compound & space group & method & remark & mean atomic volume [Å³/atom] & lab value \\
\hline
Ga6 Ti1 W1 & C2/m & PBE & - & 15.6 & - \\
rock-salt MgS & Fm-3m & r2SCAN & - & 17.5 & volume = 17.61 Å³/atom (diffraction) \\
ordered Sn0.0625Si0.25Ge0.6875 & Pm & r2SCAN & - & 22.7 & - \\
Ba1 Cd2 Sb2 & P-3m1 & PBEsol & - & 31.3 & - \\
Au3Cu3In2Sn & P3m1 & LDA & doubtful: it relaxed to a cell whose proportions differ from the given one's by over 8% & 17.2 & - \\
Li2CaNb2O7 & Cmcm & MACE-MPA-0+D3(BJ) (machine-learned potential) & - & 11.7 & - \\
hexagonal WC & P-6m2 & optB86b-vdW & - & 10.5 & volume = 10.38 Å³/atom (diffraction) \\
In4GaPAs4 & Imm2 & LDA & - & 26.2 & - \\
Mo1 O8 Pb2 W1 & I-4 & PBE & - & 15.6 & - \\
Pt2 Si2 Ti1 Zr1 & Pmn2_1 & PET-MAD-S 1.6+D3(BJ) (machine-learned potential) & - & 15.4 & - \\
Ag3 Au1 & P6_3/mmc & PET-MAD-S 1.6 (machine-learned potential) & - & 17.6 & - \\
MoPt2-type VPt2 & - & SevenNet-l3i5 (machine-learned potential) & - & 14.8 & volume = 14.39 Å³/atom (diffraction) \\
Al1 O6 Sr2 Ta1 & P4/mcc & SevenNet-l3i5 (machine-learned potential) & - & 12.3 & - \\
Cd3HgS4 & Pm & Stillinger-Weber (force field) & - & 24.9 & - \\
Cd1 Mg3 O8 Zn4 & R-3m & PBEsol & - & 10.1 & - \\
Hf3 S6 Se1 Sn3 Te5 & P31m & PBE+D3(BJ) & - & 25.8 & - \\
alpha-quartz GeO2 & P3_221 & LDA & - & 12.9 & volume = 13.54 Å³/atom (298 K, diffraction) \\
orthorhombic CsPbBr3 & - & SevenNet-0 (machine-learned potential) & - & 40.8 & volume = 39.66 Å³/atom (293 K, diffraction) \\
Co2 Fe3 Ni1 & P-3m1 & PBE & - & 11.5 & - \\
ordered Sn0.125Si0.375Ge0.5 & Fmm2 & SevenNet-l3i5 (machine-learned potential) & - & 23.6 & - \\
Ba1 S2 Sn1 & P2_1/c & r2SCAN & - & 29.6 & volume = 28.57 Å³/atom (diffraction) \\
Al1 As1 Ga2 In1 Sb3 & Cm & vdW-DF-cx & - & 29.5 & - \\
Ti2SiGe & Pmn21 & r2SCAN & - & 15.4 & - \\
Ge1 Hf1 O4 & I4_1/a & MACE-MPA-0 (machine-learned potential) & - & 10.6 & volume = 10.34 Å³/atom (diffraction) \\